Within HSE06@PBE, ordered In₀.₇₅Ga₀.₂₅P (No. 215) (+1.2% biaxial strain parallel to (111)) is found to have a computed Eg (direct) of 1.137 eV. When In0.75Ga0.25P (P63mc) is measured, the band gap is 1.6 eV (nanostructure, 10 K, photoluminescence assigned to band-to-band emission).
face-centered cubic Ru was studied in GGA-PBEsol, where its crystallographic density Dx equals 12.55 g/cc, its average distance from each atom to its closest neighbor equals 2.665 angstrom, its cell parameter a equals 3.768 angstrom and its mean Ru-site bond distance (CN = 12) equals 2.665 angstrom. Measurements on Ru (hexagonal, P63/mmc) find a density of 12.4 g/cm³.
VTaSiGe (Pmm2) (at 16 GPa) was studied in PET-OMAD-S (machine-learned potential), where its average volume per atom equals 13.7 Å3/atom.
Within MACE-MPA-0 (machine-learned potential), ScLuO₃ (No. 156) is found to have an elastic tensor component C11 of 268.2 GPa, an elastic tensor component C12 of 147.4 GPa, an elastic tensor component C13 of 107.9 GPa, an elastic tensor component C33 of 190.0 GPa and an elastic tensor component C44 of 85.76 GPa.